Computed values

| formula | space group | method | bulk modulus [GPa] | measured |
|---|---|---|---|---|
| K<sub>4</sub>Ag<sub>2</sub>SbBi | Amm2 | PET-MAD-S 1.6 (machine-learned potential) | 17 | - |
| ordered AlAs<sub>0.25</sub>P<sub>0.75</sub> | P-43m | GFN1-xTB (tight binding) | 70 | - |
| RuNi<sub>3</sub>Si<sub>8</sub> | Pm-3m | PET-OMat-S (machine-learned potential) | 156 | - |
| 3C-SiC | F-43m | vdW-DF-cx | 217 | bulk modulus = 227 GPa (3C, Raman) |
| orthorhombic Cs2Rb3KBr6 | Cmmm | PBE | 13 | - |
| Ti<sub>2</sub>N<sub>2</sub>O | Cmc2<sub>1</sub> | MACE-MPA-0 (machine-learned potential) | 70 | - |
| ordered Al<sub>0.5</sub>InGa<sub>0.5</sub>O<sub>3</sub> | R3 | MACE-MPA-0 (machine-learned potential) | 168 | - |
| ordered ZnGe<sub>0.5</sub>Si<sub>0.5</sub>N<sub>2</sub> | Pc | PET-MAD-S 1.6 (machine-learned potential) | 191 | - |
| InGaSe2 | R3m | PET-MAD-S 1.6+D3(BJ) (machine-learned potential) | 32 | - |
| WTiGe<sub>2</sub>Si<sub>2</sub> | F222 | SevenNet-l3i5 (machine-learned potential) | 156 | - |
| SnSb<sub>2</sub>Se<sub>2</sub>Te<sub>2</sub> | R3m | PET-OMat-S+D3(BJ) (machine-learned potential) | 37 | - |
| ordered BaHf<sub>0.5</sub>Zr<sub>0.5</sub>O<sub>3</sub> | P4/mmm | PET-OMat-S (machine-learned potential) | 154 | - |
| HfTiS4 | Pc | PET-OMat-S (machine-learned potential) | 95 | - |
| Pb<sub>6</sub>S<sub>5</sub>Se | C2/m | PET-OMat-S (machine-learned potential) | 49 | - |
| ordered GeSe<sub>0.5</sub>Te<sub>0.5</sub> | Cm | PBEsol | 47 | GeSe0.5Te0.5 (alloy, R3m): bulk modulus = 43 GPa (synchrotron powder XRD in a diamond anvil cell) |
| MgCd2ZnS4 | Amm2 | MACE-MPA-0 (machine-learned potential) | 50 | - |